{"formula": "FePt3Ni8", "sg": "P2/m", "case": "+1.5% biaxial strain in the (100) plane", "xc": "PBEsol", "mean atomic volume [Å³ per atom]": 11.9}
{"formula": "Cs₂NbO₃F", "sg": "I4mm, No. 107", "case": "in the Rb₂NbO₃F lattice", "xc": "DSH", "calculated band gap [eV]": 4.30}
{"formula": "ZnTiF₆", "sg": "R-3, No. 148", "xc": "r2SCAN", "a-axis lattice constant [angstrom]": 5.097, "c [angstrom]": 13.57, "mass per unit volume [g/cm^3]": 3.708, "⟨d_NN⟩ [angstrom]": 1.895}
{"formula": "InGeBi", "sg": "Pnma, No. 62", "xc": "r2SCAN", "mean atomic volume [Å³ per atom]": 26.3}
{"formula": "CuGa₂Te₄", "sg": "Aem2, No. 39", "xc": "TM", "electronic DOS in a window of about ±0.4 eV centered on the Fermi energy [states/eV per atom]": 0.461}
{"formula": "hematophanite (Pb₄Fe₃O₈Cl)", "case": "at 3 gigapascals", "experiment": "Pb4Fe3O8Cl (P4mm) at ambient pressure: volume = 14.70 Å³/atom (diffraction)", "xc": "BEEF-vdW", "mean atomic volume [Å³ per atom]": 14.6}
{"formula": "WTa3Te8", "sg": "P-6m2", "xc": "rev-vdW-DF2", "mean atomic volume [Å³ per atom]": 26.6}
{"formula": "Zn₃SeTe₂", "sg": "I-4m2, No. 119", "xc": "PBEsol", "enthalpy of formation [eV atom⁻¹]": -0.47}
{"formula": "CoNiIn6", "sg": "P4/mmm", "xc": "PBEsol", "mass per unit volume [g/cm^3]": 8.376, "⟨d_NN⟩ [angstrom]": 2.783, "a-axis lattice constant [angstrom]": 3.058, "c [angstrom]": 17.10, "In-site bond length averaged over the 14 nearest neighbours [angstrom]": 3.258}
{"formula": "C₁₆H₁₂N₂O₈PtS₄", "sg": "P-1, No. 2", "xc": "r²SCAN+D3(BJ)", "remark": "doubtful", "hole effective mass (harmonic mean over directions) [m0]": 8.861}
{"formula": "CuAlC4N4", "sg": "P-43m", "xc": "r2SCAN", "electron effective mass m* [m0]": 2.62}
{"formula": "PtAuPb2", "sg": "Pmma", "xc": "PET-OMAD-S (machine-learned potential)", "mean atomic volume [Å³ per atom]": 23.0}